Calculated properties

[DFT-LDA] Sn₃SiGe₂ in Imm2, -2% equibiaxial strain in (001): energy difference ΔE with respect to the unstrained lattice = 7.069 meV atom⁻¹, average in-plane stress (tensile positive) = -2.181 GPa
[vdW-DF-C09] ordered AlTe₀.₅Se₀.₅ in R3m: volume per atom = 28.2 Å3/atom
[DFT-LDA] MgLi₂Sn in Fm-3m: electronic density of states near the Fermi level (within about 0.2 eV) = 0.215 states/eV per atom, avg. Fermi velocity vF = 8.219 10⁵ m/s
[CHGNet 0.3.0 (machine-learned potential)] ordered In₀.₅Al₀.₅P in P3m1: volume per atom = 23.1 Å3/atom
[DFT (r2SCAN)] TiSn2S3Se3 in P3m1 (remark: doubtful: the gap is so narrow that the bands may be crossed or inverted): theoretical direct gap Eg,dir = 0.391 eV
[DFT-LDA] ordered Sc₀.₈In₀.₂N in Immm: theoretical direct gap Eg,dir = 0.701 eV
[MACE-MPA-0 (machine-learned potential)] ScAlBN₃ in P3m1: volume per atom = 10.2 Å3/atom
[DFT (PBE)] Ga₄As₂NSb in Pm: ρ = 5.418 g/cm³, average distance from each atom to its closest neighbor = 2.265 angstrom, unit cell dimension a = 5.526 angstrom, unit cell dimension b = 3.925 angstrom, length of lattice vector c = 7.976 angstrom, β (conventional cell) = 90.41 °
[DFT (PBEsol)] Ag₂TaNbO₆ in R3, +4.5% (0001) biaxial strain, out-of-plane dimension fixed: conduction-band effective mass = 0.60 m_e
[DFT (PBE)] CaTiO₂Se in Amm2, at 10 GPa (remark: doubtful): length of lattice vector c = 5.538 angstrom
[SevenNet-l3i5 (machine-learned potential)] NbTeF₂ in P4/mmm: volume per atom = 23.3 Å3/atom
[PET-MAD-S 1.6 (machine-learned potential)] Al2PAs in R3m, +3% biaxial strain in the (0001) plane: energy difference ΔE with respect to the unstrained lattice = 19.04 meV atom⁻¹, average in-plane stress (tensile positive) = 4.530 GPa
[DFT (PBEsol)] Sr₂Ag₂SiGe in Pmm2: formation energy from the elements = -0.40 eV/atom
[CHGNet 0.3.0+D3(BJ) (machine-learned potential)] 2H beta-GaSe: volume per atom = 23.8 Å3/atom; vs experimental value: volume = 24.24 Å³/atom (diffraction)
[optB88-vdW] WRuN₂ in P6₃/mmc: electronic density of states near the Fermi level (within about 0.2 eV) = 0.763 states/eV per atom
[PET-OMat-S (machine-learned potential)] Co₄Ni₄Si₃Ge in Pm: modulus of rigidity (Hill average) = 80.15 GPa, VRH Young's modulus = 212.1 GPa